Computed values

Within HSEsol, a (11-20)-oriented InAlAs$_2$ surface (P3m1) (film 10.4 angstroms in thickness) is found to have a calculated band gap E$_g$ of 1.8 eV. a (110)-oriented rock-salt TiN surface (Fm-3m) (film 4.5 angstroms in thickness) was studied in vdW-DF, where its calculated band gap E$_g$ equals 0.0 eV. Experimentally, bulk TiN (rock-salt (B1), Fm-3m) has a band gap of 0 eV (a metal, no gap). Within optB88-vdW, a (010)-oriented Cd$_2$ZnTe$_3$ surface (Imm2) (film 20.2 angstroms in thickness) is found to have a calculated band gap E$_g$ of 1.2 eV. A (100) film of TaWGe2Si2 (about 8 Å thick (on the ordered crystal's own axes)) was studied in r2SCAN+SOC, where its calculated band gap E$_g$ equals 0.0 eV. Within HSE06, an ultrathin sheet of Ge$_3$H (outermost H replaced by Br) is found to have a calculated band gap E$_g$ of 1.0 eV. Within GGA-PBE, an ultrathin sheet of WMoS$_4$ (C2/m) (2L) is found to have a calculated band gap E$_g$ of 1.3 eV. In experiments on WMoS4 (alloy, P63/mmc), the band gap is 2.2 eV (1 layer, 300 K, scanning tunnelling spectroscopy). AlN (F-43m) was studied in HSE06@PBE, where its calculated band gap E$_g$ equals 4.6 eV. Experimentally, it has a band gap of 5.34 eV (zincblende). Within GGA-PBEsol, MgCu$_2$ (I4$_1$/amd) is found to have a calculated band gap E$_g$ of 0.0 eV. Experiment gives MgCu2 (Fd-3m) a band gap of 0 eV (a metal, no gap). a (10-11)-oriented β-quartz BeF$_2$ surface (film 13.3 angstroms in thickness) was studied in GGA-PBE, where its calculated band gap E$_g$ equals 5.7 eV. a (11-20)-oriented CuPt-ordered In$_2$PAs surface (film 6.3 angstroms in thickness) was studied in HSE06, where its calculated band gap E$_g$ equals 1.0 eV. a (100)-oriented Al$_3$P$_2$As surface (Pmn2$_1$) (film 5.9 angstroms in thickness) was studied in HSE06@PBE, where its calculated band gap E$_g$ equals 1.0 eV. Sr$_2$HfSnO$_6$ (I4/m) was studied in PBE0, where its calculated band gap E$_g$ equals 6.7 eV. An ultrathin sheet of SnSSe (P2$_1$/m) (1 ML) was studied in r2SCAN+D3(BJ), where its calculated band gap E$_g$ equals 1.2 eV. Experimentally, SnSSe (alloy, P-3m1) has a band gap of 1.59 eV (nanostructure, diffuse reflectance). Mg3Zn2CdO6 (Pm) was studied in PBE0, where its calculated band gap E$_g$ equals 3.5 eV. a (001)-oriented BiSb surface (P2/c) (film 9.6 angstroms in thickness) was studied in GGA-PBEsol, where its calculated band gap E$_g$ equals 0.0 eV. BiSbTe$_3$ (C2/m) was studied in rev-vdW-DF2 (remark: doubtful: the gap is so narrow that the bands may be crossed or inverted), where its calculated band gap E$_g$ equals 0.0 eV.